Simulation summary

According to MS1, In substituting for Ag in AgAlS2 [P3m1] (1 in 9) has a theoretical largest energy gap near the Fermi level of 1.454 eV and a theoretical energy of the lowest unoccupied state relative to the highest occupied state of 1.454 eV. Experimentally, undoped AgAlS2 (chalcopyrite, I-42d) has a band gap of 3.13 eV. At the mTASK level, Ge substituting for Al (site 2 of 3) in GaAl3N4 [P21] (1 in 12) shows a theoretical largest energy gap near the Fermi level of 4.361 eV and a theoretical energy of the lowest unoccupied state relative to the highest occupied state of 0.000 eV. Measurements on Al0.75Ga0.25N (alloy, wurtzite, P63mc) find a band gap of 5.25 eV (film, 300 K, deep-UV photoluminescence).